Computed values

Formula, Symmetry, System, Method, Remark, Result, lab value
ordered Cd₀.₇₅Zn₀.₂₅S, No. 215, -, DFT (PBEsol), doubtful, mean electronic relative permittivity 6.422, -
ScGa3O6, Cm, -, HSE06 hybrid DFT, -, calculated band gap 4.57 eV, -
CeRu2Si2, I4/mmm, -1% biaxial strain in the (001) plane, SevenNet-0 (machine-learned potential), -, volume 17.0 Å³ per atom, unstrained CeRu2Si2 (I4/mmm): volume = 17.15 Å³/atom (diffraction)
Ga2AlN3, P3m1, -, DFT (PBEsol), -, lattice constant a 3.152 Å; lattice constant c 7.719 Å; density 5.212 g/cm³; mean distance to the nearest neighbour 1.918 Å; shortest distance from Ga to its first shell of neighbours 1.937 Å; longest distance from Ga to its first shell of neighbours 1.958 Å, -
Al₄As₄GaSb, No. 160, -2.4% isotropic strain within the (0001) plane, DFT (PBE), -, volume 24.0 Å³ per atom, -
Mo₂W, No. 164, -, PET-MAD-S 1.6 (machine-learned potential), without LO-TO splitting, top optical phonon 198 cm⁻¹, -
CoIr₇Ti₄, No. 12, -, DFT (PBEsol), -, volume 15.1 Å³ per atom, -
Cu₂SSe₃SnZn, No. 8, +3% isotropic strain within the (001) plane, PET-OMat-S (machine-learned potential), -, volume 23.4 Å³ per atom, -
GaAlO3, Cm, +1.5% biaxial strain in the (001) plane, DFT (PBE), doubtful: it includes the strain energy of another functional's geometry, energy relative to the unstrained cell -2.221 meV/atom, -
CaP₂Ru₂, No. 139, -, r2SCAN meta-GGA, -, energy of formation -1.01 eV per atom, -
ordered In₀.₇₅Al₀.₂₅Sb, No. 160, -, DFT (PBEsol), -, volume 33.3 Å³ per atom, -
O₈ScTa₂Y, No. 3, [010] axis strained uniaxially by -1%, r2SCAN meta-GGA, -, calculated band gap 4.68 eV, -